HfVS4, nanosheet; r²SCAN+rVV10; work function 6.23 eV
rhombohedral ordered In0.5Al0.5N (space group #166); PET-OMAD-S (machine-learned potential); shear modulus (Hill average) 131.9 GPa; Young's modulus (Hill average) 324.3 GPa; elastic constant C11 410.7 GPa; elastic constant C12 148.4 GPa; elastic constant C13 59.83 GPa; elastic constant C33 441.6 GPa
tetragonal TiCoNiAl (space group #99); PBEsol; lattice constant a 2.921 Å; lattice constant c 5.751 Å; density 6.515 g/cm³; mean distance to the nearest neighbour 2.488 Å
orthorhombic Ta2NbTiSi4 (space group #25); PET-OMAD-S (machine-learned potential); volume 15.4 Å³ per atom
tetragonal K2CaSiO4 (space group #121); r2SCAN; energy of formation -2.55 eV per atom
orthorhombic ZrNbSi2 (space group #47); PBEsol; lattice constant a 3.706 Å; lattice constant b 3.808 Å; lattice constant c 4.663 Å; density 6.064 g/cm³; mean distance to the nearest neighbour 2.657 Å
zirconium diselenide, nanosheet; PBEsol; mean in-plane Young's modulus of the sheet 64.27 N/m
tetragonal Li2BiF5 (space group #87); SevenNet-l3i5+D3(BJ) (machine-learned potential) (remark: without LO-TO splitting); top optical phonon 684 cm⁻¹
orthorhombic ScNbPb2F6 (space group #38); LDA (remark: doubtful); density of states within about 0.2 eV of the Fermi level 0.477 states/eV per atom
cubic Pt2BeAg (space group #225); SevenNet-0 (machine-learned potential); energy of formation -0.11 eV per atom
orthorhombic FeCoB2 (space group #26), ε_biax = -1.2% in the (001) plane; PBEsol; calculated band gap 0.00 eV
PtFe3SiS2 (space group R-3m), on the lattice of PtCo3SiS2; PBE; density of states within about 0.2 eV of the Fermi level 0.983 states/eV per atom; spin polarisation near the Fermi level -19.72 %; largest spin moment on one atom 1.687 μB
tetragonal HfTiNbN3 (space group #107); PBEsol; density of states within about 0.4 eV of the Fermi level 0.404 states/eV per atom
BiScSTe2, sheet, +2% biaxial strain in its plane; r2SCAN (remark: doubtful); ionization potential 6.39 eV
trigonal GeBi2Sb2Se7 (space group #156); HSE06@PBE (remark: doubtful: the step to a band edge, which was taken from another method's bands, may not hold here); calculated smallest direct gap 0.337 eV
orthorhombic NbNi3 (space group #59), ε_biax = -0.75% in the (001) plane; PBEsol; longest distance from Ni to its first shell of neighbours 2.690 Å; strain normal to the (001) plane 0.695 %
tetragonal Cs2AgF4; optB88-vdW (remark: doubtful: a missing or small moment may come from starting with too little spin, or none); density of states within about 0.2 eV of the Fermi level 0.482 states/eV per atom
IrCo2NiAl4 (space group Pmmm), -0.75% biaxial strain in the (001) plane; PBEsol; lattice constant a 2.870 Å; lattice constant b 5.705 Å; lattice constant c 5.855 Å; density 8.259 g/cm³; mean distance to the nearest neighbour 2.468 Å; shortest distance from Co to its first shell of neighbours 2.439 Å
monoclinic Ti4TaW3C4 (space group #8); PET-MAD-S 1.6 (machine-learned potential); volume 12.7 Å³ per atom
wurtzite GaN (space group P63mc), +1% uniaxial strain along [1-100]; PET-OMat-S (machine-learned potential); energy relative to the unstrained cell 1.098 meV/atom; uniaxial stress, positive in tension 3.014 GPa
cubic Cs2LiYF6 (space group #225); LDA; volume 15.6 Å³ per atom
hexagonal silica (space group #180); WC (remark: doubtful: it includes the strain energy of another functional's geometry); energy of formation -2.84 eV per atom [measured: SiO2 (alpha quartz, P3121): formation enthalpy -910.94 kJ/mol, or -3.1471 eV/atom]
TaWCN (space group Pmm2); r2SCAN; density of states within about 0.2 eV of the Fermi level 0.082 states/eV per atom
tetragonal Pb3ZrTi2O9 (space group #99), ε_biax = +1.5% in the (001) plane; MACE-MPA-0 (machine-learned potential); energy relative to the unstrained cell 2.360 meV/atom; mean in-plane stress, positive in tension 1.631 GPa
rhombohedral Mn2Pt2GaBi (space group #160), FM ordering; SCAN; net moment 1.38 μB per atom
cubic NaKO (space group #216); SevenNet-0 (machine-learned potential); volume 18.8 Å³ per atom
GaScN2 (space group P-4m2); LDA (remark: doubtful: it includes the strain energy of another functional's geometry); energy of formation -1.26 eV per atom
tetragonal ordered SrHf0.5Ti0.5O3 (space group #87); PBE; volume 13.1 Å³ per atom
Fe7Ni (space group C2/m), -2% biaxial strain in the (001) plane; LDA; longest distance from Ni to its first shell of neighbours 2.403 Å; strain normal to the (001) plane 1.331 %
InGaSb2 (space group P3m1); PET-OMat-S (machine-learned potential); bulk modulus 39 GPa
tetragonal Ba2TiSnO6 (space group #123), +1.5% [110] uniaxial strain; PBE; mean electron mass 0.70 electron masses
hexagonal lanthanum oxide, ε_biax = -3% in the (11-20) plane; PBEsol; lattice constant a 3.849 Å; lattice constant c 5.855 Å; density 6.993 g/cm³; mean distance to the nearest neighbour 2.386 Å; shortest distance from La to its first shell of neighbours 2.340 Å; longest distance from La to its first shell of neighbours 2.714 Å [measured: La2O3 (P-3m1 lanthanum oxide): a = 3.937, c = 6.132 Å (powder XRD); unstrained La2O3 (P-3m1): density 6.51 g/cm³ (approximate)]